DFT results

We ran DFT-PBE on the (11-20) surface of NbAl (space group P-6m2) (7.3 Å film) (remark: doubtful) and found that its electronic density of states near the Fermi level (within about 0.2 eV) is 0.845 states/eV per atom. We ran PET-OMAD-S (machine-learned potential) on Ga at the In position (site 4 of 6) in In3As2Sb (space group P1, no. 1) (1/12 substitution) and found that its energy of substitution is -0.12 eV. We ran PBE+D3(BJ) on orthorhombic zinc silicon nitride(0 1 0) surface (space group Pna21, no. 33) (12.6 Å thick film) and found that its ionisation energy is 6.00 eV. We ran DFT-PBE on an isolated sheet of boron nitride (space group P-6m2, no. 187) (3 layers thick) and found that its computed E_g^dir is 4.516 eV. In the lab, BN (hexagonal (layered), P63/mmc) shows a smallest direct gap of 6.42 eV (film, 300 K, photocurrent excitation spectroscopy). When neutral H at an interstitial site in K2TaNbO6 (space group P4/mmm, no. 123) (30-atom supercell) is calculated with DFT-PBEsol (remark: doubtful: the moment doesn't fit the electron count, so bands are partly filled on this k-mesh), the cell spin magnetic moment is 0.541 Bohr magnetons and the maximum spin magnetic moment on a single atom is 0.316 Bohr magnetons. When WGeSn(1 0 0) surface (space group C2/m, no. 12) (13.0 Å thick film) is calculated with DFT-r2SCAN (remark: doubtful: it includes the strain energy of another functional's geometry), the specific surface energy is 1.15 J m⁻². We ran WC on TiSi2-type titanium digermanide(1 0 0) surface (3.7 Å thick film) and found that its work function Φ is 4.08 eV. We ran DFT-r2SCAN on neutral H at an interstitial site in GeSi11 (space group C2, no. 5) (36-atom cell, Si-rich growth conditions) (remark: doubtful: it includes the strain energy of another functional's geometry) and found that its defect formation enthalpy ΔH_f is 1.59 eV. We ran DFT-PBE on Si2CGe(1 0 0) surface (space group Pmn21, no. 31) (8.4 Å thick film) and found that its ionisation energy is 4.89 eV. When molybdenum mononitride (space group P63/mmc, no. 194) is calculated with DFT-PBEsol, the E_form is -0.60 eV/atom. As measured, MoN (phase not stated) has a formation enthalpy of -17 kcal/mol. We ran MACE-MPA-0+D3(BJ) (machine-learned potential) on BiSbSTe2 (space group R3m, no. 160) (remark: without LO-TO splitting) and found that its highest-frequency Γ mode without LO–TO splitting is 214 cm^-1. We ran SevenNet-l3i5+D3(BJ) (machine-learned potential) on scandium orthoaluminate (space group C2/m, no. 12) and found that its mean atomic volume is 11.3 Å³/atom. When ScAlO3 (Pnma) is measured, the volume is 9.30 Å³/atom (diffraction).